DFT (r2SCAN) predicts that monoclinic CuCa (space group P2₁/m, no. 11) has a formation energy of -0.11 eV/atom.

DFT (PBE) gives cubic Laves phase Pt₂Ho a volume of 18.8 Å³/atom. Experiment gives it a volume of 18.23 Å³/atom (diffraction).

DFT (r2SCAN) gives tetragonal Be₂Pd₂Rh (space group I4/mmm, no. 139) a density of 9.50 g/cm³, an energy above competing phases of 13 meV/atom, a cohesive energy of 4.78 eV/atom and a states at Fermi level of 0.50 per eV per atom.

r²SCAN+rVV10 gives orthorhombic PdLa₂Se₄ (space group Pna2₁, no. 33) a volume of 25.1 Å³/atom.